Computed values

crystal  symmetry  case  theory  cell volume per atom [Å^3/atom]  lab value
ScAlO3  C2/c  at 12 GPa  GGA-PBE  9.2  ScAlO3 (Pnma) at ambient pressure: volume 9.30 Å³/atom (293 K, diffraction)